Computed values

Within GGA-PBEsol, YAl2N3 (Cmc21) (fixed InAl2N3 cell) is found to have a calculated E_gap of 2.57 eV.
MgSr2Zn (Fm-3m) (on the lattice of MgLa2Zn) was studied in GGA-PBEsol, where its bulk resistivity at room temperature equals 26.2 micro-ohm cm.
rhombohedral barium bismuthate (R-3) was studied in GGA-PBEsol (remark: without LO-TO splitting), where its maximum zone-center phonon frequency (no LO-TO splitting) equals 480 cm⁻¹. Experiment gives BaBiO3 (monoclinic distorted perovskite, C2/m) a highest zone-centre phonon of 570 cm⁻¹ (Raman scattering).
Within HSE, beta-cristobalite silica (I-42d) is found to have a calculated E_gap of 7.71 eV. Experiment gives SiO2 (phase not stated) a band gap of 9.0 eV (300 K).
2H-SiC (P63mc) was studied in evGW0@r²SCAN, where its calculated smallest valence-to-conduction band gap at the same k-point equals 5.256 eV. As measured, SiC (cubic, F-43m) has a smallest direct gap of 6.0 eV (300 K).
Within BEEF-vdW, As3Se2 (R-3m) (remark: without LO-TO splitting) is found to have a maximum zone-center phonon frequency (no LO-TO splitting) of 271 cm⁻¹.
Mg5ZnO6 (P4/mmm) (+2% biaxial strain in the (001) plane) was studied in r²SCAN, where its average κL at 300 K equals 17.80 W/(m·K), its 300 K lattice thermal conductivity (LTC) transverse to the c axis equals 20.37 W/(m·K), its c-axis lattice thermal conductivity at 300 K equals 12.65 W/(m·K) and its isotropic average of the lattice thermal conductivity tensor at 300 K in the absence of isotopic disorder equals 18.39 W/(m·K).
ScInO3 (Pna21) was studied in r²SCAN+D3(BJ)-ATM, where its ΔEf equals -2.83 eV atom⁻¹.
Cd2Zr3O8 (C2/m) was studied in r²SCAN (remark: without LO-TO splitting), where its maximum zone-center phonon frequency (no LO-TO splitting) equals 658 cm⁻¹.
Within r²SCAN, AgGaSiSe4 (I-4) is found to have an a-axis lattice constant of 5.810 angstrom, a c of 10.29 angstrom, a mass density of 4.984 g cm⁻³ and an average nearest-neighbor distance of 2.363 angstrom. In the lab, AgGaSiSe4 (orthorhombic) shows a density of 5.003 g/cm³ (180 K, calculated from X-ray cell).
TaVPt6 (Cmmm) was studied in AM05 (remark: doubtful: it includes the strain energy of another functional's geometry), where its E_mix (ref. VPt3 and TaPt3, both I4/mmm) equals 5.046 meV/atom.
MgNiO2 (Pmmm) (uniaxially strained by -3% along [001]) was studied in TASK, where its net magnetization equals 0.00 μ_B/atom.
Within r²SCAN, Ta4Mo (R-3m) (uniaxially strained by +2.25% along [11-20]) is found to have an a-axis lattice constant of 4.612 angstrom, a c of 14.11 angstrom, a mass density of 15.47 g cm⁻³, an average nearest-neighbor distance of 2.753 angstrom, a minimum first-shell distance around Ta of 2.735 angstrom and a longest center-to-vertex distance in the Ta coordination polyhedron of 3.269 angstrom.
Within HSE, CdBi2Te2Se2 (C2) (fixed CdIn2Te2Se2 cell) (remark: without LO-TO splitting) is found to have a maximum zone-center phonon frequency (no LO-TO splitting) of 166 cm⁻¹.
Within optB86b-vdW, LaYCu2Si2 (P-3m1) is found to have a DOS within ~0.2 eV of EF of 0.394 states/eV per atom.
Within r²SCAN, MgZn5GeO8 (Immm) is found to have a mean atomic volume of 10.2 Å³/atom.